Calculated properties

| Formula | Symmetry | System | Theory | Remark | Result | measured |
|---|---|---|---|---|---|---|
| Al<sub>2</sub>LuYO<sub>6</sub> | P-3m1, #164 | under biaxial strain of -1.6% in the (0001) plane | MACE-MPA-0+D3(BJ) (machine-learned potential) | - | energy relative to the unstrained structure 4.094 meV/atom; average in-plane stress (σ<sub>xx</sub> + σ<sub>yy</sub>)/2 (tensile > 0) -3.668 GPa | - |
| WTaS<sub>2</sub>Se<sub>2</sub> | P3m1, #156 | under biaxial strain of +3% in the (0001) plane | PBE+D3(BJ) | - | cell parameter a 3.388 Å; cell length c 12.25 Å; volumetric mass density 8.000 g/cm3; average nearest-neighbor distance ⟨d<sub>NN</sub>⟩ 2.502 Å; shortest S–X distance (X in the first shell) 2.449 Å; longest S–X distance (X = first-shell neighbor) 2.472 Å | - |
| AlLiH<sub>4</sub> | P-43m, #215 | under biaxial strain of -0.75% in the (110) plane | MACE-MPA-0 (machine-learned potential) | - | volume per atom 11.4 Å3/atom | unstrained AlLiH4 (P21/c): volume 11.47 Å³/atom (diffraction) |
| LuLiRb<sub>2</sub>Cl<sub>6</sub> | R-3m, #166 | - | MACE-MPA-0 (machine-learned potential) | - | volume per atom 28.8 Å3/atom | - |
| MoNb | Cmmm, #65 | - | DFT (LDA) | - | D(E) averaged from about 0.2 eV below to about 0.2 eV above E<sub>F</sub> 0.630 states/eV per atom; ⟨v<sub>F</sub>⟩ 7.639 10⁵ m/s | - |
| MoPd2NiGe2 | P-4m2 | -0.8% biaxial strain in the (100) plane | DFT-r2SCAN | - | volume per atom 14.8 Å3/atom | - |
| InAu | P3m1, #156 | - | PBE+D3 | - | calculated E<sub>gap</sub> 0.00 eV | InAu (phase not stated): band gap 0 eV (a metal, no gap) |
| Sn<sub>2</sub>AuCu<sub>2</sub>Pd | I4mm, #107 | - | DFT-PBEsol | - | D(E) averaged from about 0.2 eV below to about 0.2 eV above E<sub>F</sub> 0.292 states/eV per atom | - |
| ZnCd<sub>3</sub>Se<sub>4</sub> | Pc, #7 | - | DFT-r2SCAN | - | m<sub>e</sub>* 0.10 m₀ | - |
| HfSi<sub>3</sub>C<sub>4</sub> | P-4m2, #115 | - | GFN1-xTB (tight binding) | - | calculated lowest direct band-gap energy E<sub>dir</sub> 1.109 eV | - |
| CoSO<sub>4</sub>F | C2/c, #15 | - | PBE+U | - | formation energy from the elements -1.76 eV per atom | - |
| BaTiO3 | Amm2 | -2.4% biaxial strain in the (001) plane | rigid-ion Morse (force field) | doubtful | energy relative to the unstrained structure 16.89 meV/atom; average in-plane stress (σ<sub>xx</sub> + σ<sub>yy</sub>)/2 (tensile > 0) -9.118 GPa | - |
| BaPd5 | P6/mmm | - | DFT-r2SCAN | - | D(E) averaged from about 0.2 eV below to about 0.2 eV above E<sub>F</sub> 0.900 states/eV per atom | - |
| InCl | Cmcm | +2.4% uniaxial strain along [010], other dimensions held | DFT-PBEsol | - | softest optical mode frequency at q = 0 (negative if unstable) 25.72 1/cm | - |
| Bi<sub>4</sub>As | I4/mmm, #139 | - | r²SCAN+D3(BJ) | - | calculated E<sub>gap</sub> 0.00 eV | - |
| Ti | Fm-3m, #225 | - | DFT (LDA) | - | D(E) averaged from about 0.2 eV below to about 0.2 eV above E<sub>F</sub> 1.585 states/eV per atom; ⟨v<sub>F</sub>⟩ 3.773 10⁵ m/s | - |